HfTe4 (P4/mcc) was studied in r²SCAN+rVV10, where its net magnetic moment μ equals 0.0 μ_B/atom.
Within r2SCAN meta-GGA, CoScTe (F-43m) is found to have a net magnetic moment μ of 0.0 μ_B/atom.
Within r2SCAN meta-GGA, ErMoB4 (Pbam) (remark: 4f moments left out) is found to have a net magnetic moment μ of 0.0 μ_B/atom.
LiSiB (P63mc) was studied in r2SCAN meta-GGA, where its bulk elastic modulus equals 119 GPa.
Within r2SCAN meta-GGA, indium vanadate (Cmcm) is found to have a net magnetic moment μ of 0.0 μ_B/atom.
Within r²SCAN+DMFT at 600 K with a fixed double counting, paramagnetic, Fe5Ni2 (I4/mmm) is found to have an E_g (DMFT, paramagnetic) of 0.0 eV, a largest equal-time local moment along one axis in DMFT of 2.53 μB and a max. long-lived local moment m_z (DMFT, PM phase) of 2.14 μB.
TiMnPt2 (I4/mmm) was studied in r²SCAN, harmonic, where its min. optical phonon freq. at Γ (DFT-r2SCAN, neg. if imag.) equals 91 cm⁻¹, its ω_max(Γ) (r2SCAN, no LO-TO splitting) equals 260 cm⁻¹, its lowest r2SCAN phonon frequency at zone-boundary points q = G/2 (negative if imaginary) equals 67 cm⁻¹, its frequency of the most unstable phonon mode from r2SCAN (negative, or 0 if all modes are stable) equals 0 cm⁻¹, its ω_max (r2SCAN) equals 288 cm⁻¹ and its ⟨ω_ph⟩ (r2SCAN) equals 157 cm⁻¹.
Within AFQMC on cohesion (against r²SCAN), YZnPO (R-3m) is found to have an AFQMC correction to the cohesive energy of -0.03 eV atom⁻¹.
Within r²SCAN+rVV10, InGeSe (R-3m) is found to have a ρ of 5.40 g/cc, an energy relative to competing phases of 6 meV per atom and an atomization energy per atom of 3.56 eV atom⁻¹.
Within the RPA on the bulk modulus (on r²SCAN's orbitals), Hf2ZrB6 (P6/mmm) is found to have a B_0 (RPA) of 255 GPa.
Sr2CoGe2O7 (P-421m) was studied in HSE06 hybrid DFT, where its mean altermagnetic spin-splitting energy calculated with the HSE06 hybrid functional equals 0.000 eV.
Within r2SCAN meta-GGA, SrMnN2 (Pbca) is found to have a site magnetic moment (max.) of 2.61 μB, a saturation magnetisation μ_0M_s of 0.00 T, a Fermi-level spin polarization magnitude of 0.00 % and a min(E_non-FM) − E_FM of -9 meV per magnetic atom.
Within r2SCAN meta-GGA, the (11-20) surface of YPd2B (P6222) is found to have an E_surf of 1.6 J/m2.
Within r2SCAN meta-GGA, MnFe2Sn3 (Cmmm) is found to have a net magnetic moment μ of 1.3 μ_B/atom.
LiCuIn2S4 (I-4) was studied in r2SCAN meta-GGA, where its bulk elastic modulus equals 55 GPa.
Zr2N (P42/mnm) was studied in r2SCAN meta-GGA, where its shear modulus equals 71 GPa and its E equals 190 GPa.
Within r²SCAN+rVV10, NaZn2InTe4 (I-42m) is found to have a bulk elastic modulus of 38 GPa.
Ti2NiB2 (Cmmm) was studied in r2SCAN meta-GGA (remark: the magnetic order is undecided), where its site magnetic moment (max.) equals 0.25 μB, its saturation magnetisation μ_0M_s equals 0.00 T, its Fermi-level spin polarization magnitude equals 0.00 % and its min(E_non-FM) − E_FM equals -3 meV per magnetic atom.
Within r2SCAN meta-GGA, Mg2TaN3 (Cmc21) is found to have a formation energy of -1.3 eV atom⁻¹.
Experimentally, Co2MnSn (Fm-3m) has a volume of 13.57 Å³/atom (diffraction). Within DFT (PBEsol), Co2MnSn (Fm-3m) is found to have an atomic volume of 13 Å³/atom.
Within r²SCAN+rVV10, Ba4SbAsO (I4mm) is found to have a bulk elastic modulus of 39 GPa.
BaThSb2 (I41/amd) was studied in r2SCAN meta-GGA, where its ρ equals 6.76 g/cc, its energy relative to competing phases equals 84 meV per atom and its atomization energy per atom equals 4.47 eV atom⁻¹.
Within r2SCAN meta-GGA, Ca3SbP (Pm-3m) is found to have a ρ of 2.92 g/cc, an energy relative to competing phases of 123 meV per atom and an atomization energy per atom of 3.61 eV atom⁻¹.
Within HSE06 hybrid DFT, Cs2Ni2RhSe4 (C2/m) (remark: the magnetic order is undecided) is found to have a site magnetic moment (max.) of 0.72 μB and a saturation magnetisation μ_0M_s of 0.04 T.